We ran PBEsol on LiBiTi<sub>2</sub>O<sub>6</sub> (R3) (+1.5% biaxial strain parallel to (0001)) and found that its reciprocal of the direction-averaged inverse hole effective mass is 2.013 m₀, its strain energy E<sub>s</sub> is 3.890 meV per atom and its average in-plane normal stress (+ tensile, − compressive) is 3.999 GPa.
When Cs2S3 (Cmc21) (+5.4% shear strain between [010] and [001]) is calculated with PBEsol (remark: doubtful), the reciprocal of the direction-averaged inverse hole effective mass is 2.982 m₀.
We ran revPBE+D3(BJ) on dicesium oxide (R-3m) (+1.5% shear, axes [0001] and [1-100]) (remark: doubtful: it relaxed to a cell whose proportions differ from the given one's by over 8%) and found that its reciprocal of the direction-averaged inverse hole effective mass is 2.688 m₀, its strain energy E<sub>s</sub> is 0.068 meV per atom and its shear stress is 0.038 GPa.
When ordered In<sub>0.5</sub>GaAl<sub>0.5</sub>O<sub>3</sub> (Cm) is calculated with PBE (remark: doubtful), the reciprocal of the direction-averaged inverse hole effective mass is 4.375 m₀.
We ran PBE on Sr<sub>2</sub>CaTi<sub>2</sub>O<sub>7</sub> (I4mm) (+1.5% biaxial strain parallel to (100)) and found that its reciprocal of the direction-averaged inverse hole effective mass is 1.415 m₀, its strain energy E<sub>s</sub> is 4.866 meV per atom and its average in-plane normal stress (+ tensile, − compressive) is 4.162 GPa.
When GeHf<sub>2</sub>O<sub>6</sub> (C2) is calculated with PBE (remark: doubtful), the reciprocal of the direction-averaged inverse hole effective mass is 3.284 m₀.
When ordered Ba<sub>0.5</sub>Sr<sub>0.5</sub>TiO<sub>3</sub> (Cm) is calculated with PBEsol (remark: doubtful), the reciprocal of the direction-averaged inverse hole effective mass is 1.143 m₀.
When ordered Sc<sub>0.25</sub>Ga<sub>0.5</sub>Al<sub>0.25</sub>N (P-42m) is calculated with revTPSS, the reciprocal of the direction-averaged inverse hole effective mass is 1.614 m₀.
We ran LDA on ordered Cd<sub>0.5</sub>Zn<sub>0.5</sub>Te (P3m1) and found that its reciprocal of the direction-averaged inverse hole effective mass is 0.184 m₀.
When rh-diindium trioxide (+4.5% shear, axes [1-100] and [0001]) is calculated with r²SCAN (remark: doubtful: two programs disagree under PBEsol), the reciprocal of the direction-averaged inverse hole effective mass is 1.586 m₀.
We ran PBEsol on iron trigallide (P4<sub>2</sub>/mnm) and found that its reciprocal of the direction-averaged inverse hole effective mass is 1.265 m₀.
We ran r²SCAN on Ti2Sn3O10 (P-421m) and found that its reciprocal of the direction-averaged inverse hole effective mass is 2.301 m₀ and its ΔE vs. Cmm2 order is -8.664 meV per atom.
When Li<sub>16</sub>Ta<sub>2</sub>N<sub>8</sub>O (R-3) is calculated with PBE, the reciprocal of the direction-averaged inverse hole effective mass is 2.829 m₀.
When CsAgO (I4/mmm) is calculated with r²SCAN, the reciprocal of the direction-averaged inverse hole effective mass is 2.708 m₀.
We ran PBE on Al4PAs3 (Amm2) (on the lattice of Ga4PAs3) and found that its reciprocal of the direction-averaged inverse hole effective mass is 0.247 m₀.
When disilver carbonate (P2<sub>1</sub>/m) (uniaxially strained by -1.6% along [010]) is calculated with r²SCAN (remark: doubtful), the reciprocal of the direction-averaged inverse hole effective mass is 1.155 m₀.
When ordered MgSn<sub>0.5</sub>Ge<sub>0.5</sub>N<sub>2</sub> (Pc) (-1% biaxial strain parallel to (001)) is calculated with mBJ, the reciprocal of the direction-averaged inverse hole effective mass is 0.711 m₀.
We ran PBEsol on Pb<sub>2</sub>BiNbO<sub>6</sub> (Pmm2) (6 GPa) and found that its reciprocal of the direction-averaged inverse hole effective mass is 0.593 m₀.
When K<sub>2</sub>Zn<sub>6</sub>O<sub>7</sub> (P4<sub>2</sub>/mnm) (-2.4% biaxial strain parallel to (001)) is calculated with PBEsol (remark: doubtful), the reciprocal of the direction-averaged inverse hole effective mass is 1.147 m₀.
We ran PBEsol on LuAl<sub>2</sub>BO<sub>6</sub> (R32) (remark: doubtful) and found that its reciprocal of the direction-averaged inverse hole effective mass is 1.886 m₀.
When Cd<sub>4</sub>HfSnO<sub>8</sub> (P2/m) (+1% biaxial strain parallel to (010)) is calculated with PBEsol, the reciprocal of the direction-averaged inverse hole effective mass is 1.607 m₀.
When ordered Ge<sub>0.25</sub>Si<sub>0.75</sub> (Cm) (uniaxially strained by +2% along [001]) is calculated with SCAN, the reciprocal of the direction-averaged inverse hole effective mass is 0.269 m₀.
When titanium trisulphide (P2<sub>1</sub>/m) (+1.5% biaxial strain parallel to (001)) is calculated with LDA (remark: doubtful: the gap is so narrow that the bands may be inverted), the reciprocal of the direction-averaged inverse hole effective mass is 0.690 m₀. When unstrained TiS3 (P21/m) is measured, the hole mass is 0.95 m_e (along b, nano-ARPES).
When HfZrSiGeO8 (Cm) is calculated with PBE, the reciprocal of the direction-averaged inverse hole effective mass is 4.603 m₀.
When AgAuReCl6 (R3) is calculated with PW91, the reciprocal of the direction-averaged inverse hole effective mass is 1.603 m₀ and the maximum site-projected spin moment is 2.054 Bohr magnetons.
We ran PBE on Mg<sub>2</sub>Cd<sub>3</sub>ZnTe<sub>6</sub> (C222) (uniaxially strained by -0.5% along [100]) and found that its reciprocal of the direction-averaged inverse hole effective mass is 0.265 m₀, its strain energy E<sub>s</sub> is 0.081 meV per atom and its uniaxial stress (tension positive) is -0.122 GPa.
When YInN2 (R-3m) (on the lattice of ScInN2) is calculated with PBE, the reciprocal of the direction-averaged inverse hole effective mass is 0.413 m₀.
When SnGeO3 (C2/m) is calculated with r2SCAN+D3(BJ), the reciprocal of the direction-averaged inverse hole effective mass is 0.413 m₀.
When lanthanum yttriate (P3m1) ((0001) biaxial strain, ε<sub>∥</sub> = +2.4%, ε<sub>⊥</sub> = 0) is calculated with PW91 (remark: doubtful), the reciprocal of the direction-averaged inverse hole effective mass is 1.282 m₀.
When GeSc<sub>2</sub>Se<sub>2</sub>Te<sub>2</sub> (I-4m2) (+2.25% strain along the [100] axis, no transverse cell relaxation) is calculated with r²SCAN, the reciprocal of the direction-averaged inverse hole effective mass is 0.442 m₀, the strain energy E<sub>s</sub> is 4.923 meV per atom and the uniaxial stress (tension positive) is 2.606 GPa.
When SnHf3O8 (P3m1) (-2% biaxial strain in the (10-10) plane) is calculated with PBE (remark: doubtful), the reciprocal of the direction-averaged inverse hole effective mass is 1.920 m₀.
When Ge2Si (Imm2) (at 8 GPa) is calculated with LDA, the reciprocal of the direction-averaged inverse hole effective mass is 0.159 m₀.